DFT results

| crystal | symmetry | case | functional | remark | result | observed |
|---|---|---|---|---|---|---|
| CaZn2F6 | P-31m | - | r²SCAN+rVV10 | - | elongation of the equilibrium shape 1; flatness of the equilibrium shape 1.079; mean surface energy of the equilibrium shape 0.70 J/m²; formation energy of a 5 nm particle -3.086 eV per atom; sphericity of the equilibrium shape 0.93 | - |
| Mo7TcS16 | Amm2 | - | r²SCAN+rVV10 | - | net magnetic moment 0.00 μB per atom | - |
| Ca3AlAs3 | Pnma | (001) surface | DFT-r2SCAN | - | surface energy 0.63 J/m² | - |
| TaP | Fm-3m | NM calculation | DFT-r2SCAN | - | calculated band gap 0.00 eV | TaP (I41md): band gap = 0 eV (metallic, no gap) |
| CaIn2O4 | Pnma | - | DFT-HSE06 | - | calculated least direct gap 3.53 eV | band gap = 3.2 eV (powder, approximate, RuO2-loaded photocatalyst) |
| FeCu47Sn16 | Cm | - | DFT-r2SCAN | the magnetic order is undecided | largest atomic moment 2.81 μB; magnetisation 0.00 T; size of the spin polarisation at Fermi level 0.00 %; lead of parallel spins over the best other order -2 meV per magnetic atom | - |
| Pt6AlSn | P4/mmm | (001) face | DFT-r2SCAN | - | surface energy 1.74 J/m² | - |
| RbCdBi | P4/nmm | - | r²SCAN+rVV10 | - | density 6.38 g/cm³; energy above competing phases -57 meV/atom; cohesive energy 1.99 eV/atom; states at Fermi level 0.10 per eV per atom | - |
| HgGa4As4Se | R3m | (0001) face | r²SCAN+rVV10 | may be polar | surface energy 0.81 J/m² | - |
| Mg2RhSi2 | C2/m | (10-1) face | DFT-r2SCAN | - | work function 4.18 eV | - |
| MgVO3 | Cmcm | - | DFT-HSE06 | - | calculated band gap 4.20 eV | - |
| Cs2Te | Fm-3m | - | r²SCAN+rVV10 | - | density 3.76 g/cm³; energy above competing phases 20 meV/atom; cohesive energy 2.59 eV/atom | Cs2Te (Pnma): density = 4.3 g/cm³ (pycnometric) |
| perovskite SrTaO2N | I4/mcm | neutral V_{O}, O-rich limit | DFT-r2SCAN | - | formation energy 6.66 eV | - |
| ScHf | P-6m2 | compare: elements | DFT (LDA) | - | calculated band gap in LDA 0.00 eV | - |
| Mg2Ga2Ti2O9 | P-3c1 | NM calculation | DFT-HSE06 | - | calculated least direct gap 4.76 eV; density 4.72 g/cm³ | - |
| Sc4Sb3Se | Cmmm | - | DFT-r2SCAN | - | bulk modulus 73 GPa | - |
| BaRh3Si2 | Imma | - | DFT-r2SCAN | - | bulk modulus 147 GPa | - |
| Mg2Pt5Ge | Pbam | - | DFT-r2SCAN | - | shear modulus 77 GPa; Young's modulus 204 GPa | - |
| MnRu16Si15 | Fm-3m | - | DFT-r2SCAN | - | bulk modulus 278 GPa | - |
| Nd3NS3 | Pnma | (101) surface | r²SCAN+rVV10 | - | surface energy 0.80 J/m² | - |
| Ca2ScGaO5 | Ima2 | - | DFT-r2SCAN | - | volume 13.0 Å³ per atom | - |
| Sr2Mg12Pd7 | P-6 | - | r²SCAN+rVV10 | - | bulk modulus 63 GPa | - |
| Zr5Sn3O | P63/mcm | - | DFT-PBEsol | - | shear modulus 72 GPa; Young's modulus 184 GPa | - |
| ZrMo2O8 | P-3m1 | - | rev-vdW-DF2 | - | net magnetic moment 0.00 μB per atom | - |
| Sc2Ti2O7 | Fd-3m | - | DFT-HSE06 | - | calculated least direct gap 4.08 eV; density 4.23 g/cm³; energy above competing phases 102 meV/atom | - |
| AgCuZnSnSe4 | I-4 | - | DFT-HSE06 | - | calculated band gap 0.79 eV | AgCuZnSnSe4 (alloy, I-4): band gap = 1.12 eV (film) |
| Bi12SiO20 | I23 | - | derived from a search for surface states (r²SCAN) | may differ on a face or cut of like energy | share of the crystal's semilocal gap that the face keeps 96 % | - |
| GaAl15Si8Se8 | C2 | - | r²SCANh | - | calculated band gap with spin-orbit coupling 1.92 eV; density 2.96 g/cm³; energy above competing phases 71 meV/atom | - |
| orthorhombic LuCrO3 | - | - | DFT-HSE06 | - | net magnetic moment 0.00 μB per atom | - |
| InGeSe3 | R-3 | - | vdW-DF3-opt2 | - | density 5.52 g/cm³; energy above competing phases -34 meV/atom | - |
| Pt9Cu3B5 | P-62m | (10-10) face, slab: large | the study of adsorption in BEEF-vdW (on RPBE's structures) | - | spread of the adsorption energy of H over BEEF-vdW's ensemble 0.10 eV; spread of the adsorption energy of S over BEEF-vdW's ensemble 0.23 eV; spread of the adsorption energy of H less that of S over BEEF-vdW's ensemble 0.17 eV | - |
| ZrTaN | P4/nmm | (001) surface | DFT-r2SCAN | - | surface energy 1.77 J/m² | - |